Calculated properties

Formula	Symmetry	Functional	Volume per atom [Å^3/atom]	experimental value
Sn₂ZnAs₃	Cc	r2SCAN	27	-
Zr₉O₂N₄	P3̄c1	PBEsol	14	-
Ag8Al7BO16	P-3m1	HSE06	11	-
anti-Th3P4-type La₄Sb₃	-	r2SCAN	33	volume = 32.08 Å³/atom (diffraction)